First-principles data

compound	space group	method	volume [Å³/atom]	lab value
diiron silicide (Fe<sub>2</sub>Si)	P-3m1, #164	DFT-PBE	11	-
MnP-type tungsten phosphide	Pnma, #62	DFT-PBEsol	14	volume 14.39 Å³/atom (diffraction)
TiSi<sub>3</sub>O<sub>8</sub>	P3m1, #156	DFT-PBEsol	19	-
CsCl-type ScAg	-	DFT-PBE	20	volume 19.86 Å³/atom (diffraction)
θ-Al2Cu	I4/mcm	optB88-vdW	15	volume 14.96 Å³/atom (diffraction)
B4 magnesium oxide	-	SevenNet-l3i5 (machine-learned potential)	12	MgO (Fm-3m): volume 9.44 Å³/atom (diffraction)
CsRbAgSbCl<sub>6</sub>	F-43m, #216	DFT-r2SCAN	30	-
MnFe<sub>2</sub>Co<sub>2</sub>	C2/m, #12	MEAM (force field)	12	-